Heusler Co2TiAl
functional: HSEsol
spin moment per Co atom: 1.47 Bohr magnetons
experiment: ordered moment 0.35 μB (for Co)